First-principles data

When the (110) surface of CaMgLa2 (P4mm) (5.2 Å film) is calculated with HSE06 hybrid DFT (remark: doubtful: it includes the strain energy of another functional's geometry), the surface energy σ is 0.62 J/m2.
When Zn₂Be₂TeS₃ (Cm, #8) is calculated with mTASK (remark: doubtful), the electron effective mass is 0.39 m_e.
We ran HSE06 hybrid DFT on a gold-on-mercury substitution (Au(Hg)) (next to 4 Te) in Hg₅SeTe₄ (I4̄, #82) (on 1 of 15 sublattice sites) and found that its ΔE_sub is 0.93 eV.
When the Pd₃Mo (112̄0) surface (R3̄m, #166) (5.5 Å slab) is calculated with vdW-DF-cx, the density of states within about 0.2 eV of the Fermi energy is 1.013 states/eV per atom.
We ran optPBE-vdW on neutral hydrogen in an interstitial position (Hᵢ) in In₄AuTi₅ (P4/mmm, #123) (40-atom supercell, referenced to the pure elements) (remark: doubtful: it includes the strain energy of another functional's geometry) and found that its E_form is 0.18 eV.
When a neutral indium-on-bismuth antisite defect (In(Bi)) in BiIn₂Ca (P4/mmm, #123) (32-atom supercell, referenced to the pure elements) is calculated with DFT (PBEsol) (remark: doubtful), the E_form is 0.33 eV.
We ran r2SCAN meta-GGA on the neutral palladium vacancy (V(Pd)) (site 2 of 3) in Pd₅NbMg₄ (P4/mmm, #123) (40-atom supercell, referenced to the pure elements) and found that its E_form is 2.37 eV.
We ran DFT (PBEsol) on Cu₄Sc₂Lu₂O₄SeS₃ (I4mm, #107) (remark: doubtful: the cell and its end members may not have kept one structure) and found that its formation energy referenced to the P4mm phases of LuScCu₂O₂Se₂ and LuScCu₂O₂S₂ is 4.507 meV per atom.
We ran HSE06 hybrid DFT on the hR24-WB₃ (101̄0) surface (4.5 Å slab) and found that its calculated band gap E_g is 0.00 eV.
We ran GAM on the PdRh₃ (110) surface (P4/mmm, #123) (7.6 Å slab) (remark: doubtful: it includes the strain energy of another functional's geometry) and found that its surface energy σ is 1.97 J/m2.
When Ta₂PtS₄Se₂ (C2/m, #12) is calculated with r2SCAN+D3(BJ), the average interlayer distance d is 5.961 Å.
When Pb2Sn2TeS3 (P4/mmm) is calculated with SevenNet-0 (machine-learned potential) (remark: doubtful: the cell and its end members may not have kept one structure), the formation energy referenced to the P4/mmm phases of PbSnS₂ and PbSnTe₂ is 71.59 meV per atom.
We ran r2SCAN meta-GGA on the ZnCd₂SeTe₂ (100) surface (Cmc2₁, #36) (13.2 Å slab) and found that its valence band maximum below the vacuum level is 5.67 eV.
When the neutral magnesium vacancy (V(Mg)) (4-fold site) in Mg₂CaAsSb (P3m1, #156) (45-atom supercell, referenced to the pure elements) is calculated with r2SCAN+rVV10+SOC (remark: doubtful), the E_form is 2.68 eV.
We ran rev-vdW-DF2 on the neutral zinc vacancy (V(Zn)) (12-fold site) in Zn₅YMg₇ (Cm, #8) (periodic cell with 26 atoms) and found that its density of states within about 0.4 eV of the Fermi energy is 0.396 states/eV per atom.
When the neutral silver vacancy (V(Ag)) (10-fold site) in Ga₄Ag₈Sr (C2/m, #12) (periodic cell with 26 atoms) is calculated with HSE06 hybrid DFT, the density of states within about 0.4 eV of the Fermi energy is 0.274 states/eV per atom.
When a (100) slab of WTi₂B₂ (slab thickness of about 9 Å, indexed in the ordered cell, Ti atoms nearest the surface replaced with Zr) is calculated with r2SCAN meta-GGA, the density of states within about 0.2 eV of the Fermi energy is 0.552 states/eV per atom.
When Bi2S3 (orthorhombic, Pnma) is measured, the band gap is 1.3 eV. We ran DD-RSH-CAM on Bi₂S₃ (P1̄, #2) and found that its calculated largest energy gap near the Fermi level is 1.121 eV and its calculated E_gap (HOMO-LUMO) is 1.121 eV.
When the (001) surface of Pt2Pd2Ni5 (C2/m) (11.0 Å film) is calculated with AM05, the density of states within about 0.2 eV of the Fermi energy is 1.641 states/eV per atom, the spin polarization ratio near the Fermi energy is -71.02 % and the largest atomic spin magnetic moment is 0.798 Bohr magnetons.
We ran HSE06 hybrid DFT on BaCuSbSe3 (P21/m) and found that its lattice parameter a is 8.852 Å, its b-axis length is 4.174 Å, its cell parameter along the c axis is 9.194 Å, its theoretical density is 5.661 g cm⁻³, its average nearest-neighbor distance ⟨d_NN⟩ is 2.753 Å and its β angle of the conventional unit cell is 104.9 °.
When AlMn (Pm3̄m, #221) is calculated with DFT-LDA, the magnetic moment is 0.89 μB/atom.
When CdGeBr4 (C2/m) is calculated with HSE06 hybrid DFT, the calculated smallest valence-to-conduction band gap at the same k-point is 3.592 eV.
When the V₂Ti₂HfN₅ (110) surface (I4/mmm, #139) (4.2 Å slab) is calculated with r2SCAN+SOC, the density of states within about 0.2 eV of the Fermi energy is 0.529 states/eV per atom.
We ran r2SCAN meta-GGA on a manganese-on-chromium substitution (Mn(Cr)) in SnNi₆Cr (P4/mmm, #123) (on 1 of 4 sublattice sites) (remark: doubtful: the cells may be in different spin or electronic states, so their differences needn't come from the stated change) and found that its density of states within about 0.4 eV of the Fermi energy is 0.882 states/eV per atom, its spin polarization ratio near the Fermi energy is 6.15 % and its net magnetic moment of the simulation cell (spin only) is 19.87 Bohr magnetons.